Simulation summary

## CeAgAs2 (P4/nmm, No. 129)
LDA results
density of states within about 0.2 eV of the Fermi level: 2.075 states/eV per atom
spin polarisation near the Fermi level: 45.09 %
largest spin moment on one atom: 0.238 μB
observed: CeAgAs2 (orthorhombic HfCuSi2 derivative, Pbcm): ordered moment = 1 μB (powder, for Ce, neutron diffraction)

## RuRh2Pt (I4/mmm, No. 139), (100) face, d_slab = 9.5 Å
optB86b-vdW results
density of states within about 0.2 eV of the Fermi level: 1.382 states/eV per atom

## Ti3WCo2 (P4/mmm), (110) surface, 8.6 Å film
HSE06 results
density of states within about 0.2 eV of the Fermi level: 0.562 states/eV per atom

## MgTm (Pm-3m, No. 221)
PBEsol+SOC results
density of states within about 0.2 eV of the Fermi level: 5.018 states/eV per atom
largest spin moment on one atom: 1.110 μB
largest orbital moment on one atom, in size: 2.147 μB

## TaNb2Mo3 (Amm2, No. 38), (010) face, d_slab = 4.8 Å
GGA-PBEsol results
density of states within about 0.2 eV of the Fermi level: 0.953 states/eV per atom

## MnCo4Ni4 (I4/mmm), (100) surface, 7.4 Å film
GGA-PBEsol results
density of states within about 0.2 eV of the Fermi level: 1.254 states/eV per atom
spin polarisation near the Fermi level: -51.52 %
largest spin moment on one atom: 3.014 μB

## NpAsS (P4/nmm), (100) surface, 7.6 Å film
r²SCAN results
remark: doubtful
density of states within about 0.2 eV of the Fermi level: 0.654 states/eV per atom

## MgCu3Zn2, (10-10) film, around 11 angstroms thick, outermost copper swapped out for silver
vdW-DF2 results
remark: doubtful
density of states within about 0.2 eV of the Fermi level: 0.375 states/eV per atom

## NiSe2 (P-3m1), sheet, 5 layers
r²SCAN results
density of states within about 0.2 eV of the Fermi level: 0.423 states/eV per atom

## RhPdZnGa, (110) film, around 8 angstroms thick, outermost gallium swapped out for cadmium
HSE06 results
remark: doubtful
density of states within about 0.2 eV of the Fermi level: 0.308 states/eV per atom

## Ta2Mn (I4/mmm, No. 139), (001) face, d_slab = 9.7 Å
GGA-PBEsol results
density of states within about 0.2 eV of the Fermi level: 1.115 states/eV per atom

## Ni2GaGe2 (Pmmn, No. 59), (010) face, d_slab = 8.2 Å
r²SCAN results
density of states within about 0.2 eV of the Fermi level: 0.379 states/eV per atom